Computed values

ScAl2Ga6 in P6/mmm, no. 191 by DFT-LDA => DOS near E_F (about ±0.2 eV) 0.435 states/eV per atom
Ba2RuCdO6 in Fm-3m, no. 225, in the unit cell of Ba2RuZnO6 by DFT (PBEsol) => DOS near E_F (about ±0.2 eV) 0.511 states/eV per atom, electron spin polarization in an energy window around E_F 90.86 %, largest atomic spin magnetic moment 1.023 μ_B
rock-salt NpS, biaxially strained by +2.4% in the (001) plane by DFT (PBEsol) => ρ 10.86 g/cc, avg. NN distance r_NN 2.696 Å, minimum distance from S to its nearest neighbors 2.696 Å, longest center-to-vertex distance in the S coordination polyhedron 2.762 Å, relative change in the (001) interplanar spacing -0.075 %
β-WB in Cmcm by HSE06 hybrid DFT => DOS near E_F (about ±0.2 eV) 0.315 states/eV per atom, average electron speed at the Fermi level 8.051 10⁵ m/s
ScU3Cu8Si8 in I4mm, no. 107, biaxially strained by +1.5% in the (001) plane by HSE06 hybrid DFT => net magnetization 0.3 μB/atom
Fe3C in R-3c, no. 167, 120° spin structure by DFT (PBEsol) => avg. NN distance r_NN 1.884 Å
YTaO4 in P-4m2, at 2.5 GPa by r2SCAN meta-GGA => reciprocal of the direction-averaged inverse hole effective mass 1.366 m₀
Mn3Al5 in Cmmm, no. 65 by MS-PBEl => DOS near E_F (about ±0.4 eV) 0.417 states/eV per atom, largest atomic spin magnetic moment 2.792 μ_B
AgCu2AsSe4 in I-42m, no. 121 by DFT (PBEsol) => lowest optical phonon frequency at Γ (imaginary shown as negative) 27.00 1/cm
monoclinic NaHO in P2_1/m, no. 11 by DFT-LDA => formation enthalpy -1.6 eV per atom [observed: NaHO (α, Cmcm): formation enthalpy -426.6 kJ/mol (298 K)]
CH3Br in P21/c by rVV10 => electron effective mass m* 1.39 m₀
Ga4AlAs3Sb2 in Imm2, no. 44 by SevenNet-0+D3(BJ) (machine-learned potential) => Θ_D (elastic) 230.2 K
h-BN in P6_3/mmc, no. 194, [1-100] axis strained uniaxially by -1.2% by rev-vdW-DF2 => calculated E_g (direct) 3.553 eV [observed: BN (hexagonal (layered), P63/mmc): smallest direct gap 6.42 eV (film, 300 K, photocurrent excitation spectroscopy)]
CGe13Si2 in P3m1, no. 156, biaxially strained by -1% in the (0001) plane by PET-MAD-S 1.6 (machine-learned potential) => strain-induced change in total energy 2.320 meV per atom, average in-plane normal stress (+ tensile, − compressive) -1.794 GPa
GdInS2 in R-3m, no. 166 by DFT-LDA => largest atomic spin magnetic moment 6.904 μ_B
ZnY2GeN4 in I-42m, no. 121 by N12 => calculated band gap 0.9 eV